DFT results

r2SCAN+U run on monoclinic NaMn6(P3O10)(P2O7)2 (P2_1/m, no. 11) finished: volume = 11.8 Å³ per atom [experimental value: volume 11.73 Å³/atom (293 K, diffraction)]
r2SCAN+rVV10 run on LaC2IO6 (C2/c) finished: bulk modulus = 70 GPa
G₀W₀@r2SCAN (with r2SCAN's spin-orbit coupling added) run on NbBrCl4 (P-1) finished: computed least direct gap by G0W0 with spin-orbit coupling = 3.79 eV, computed excess of the least direct gap over the band gap by G0W0 with spin-orbit coupling = 0.04 eV
r²SCAN run on CrAl4 (Cm) finished: density = 3.58 g/cm³, energy above competing phases = 58 meV/atom, cohesive energy = 3.68 eV/atom, states at Fermi level = 0.27 per eV per atom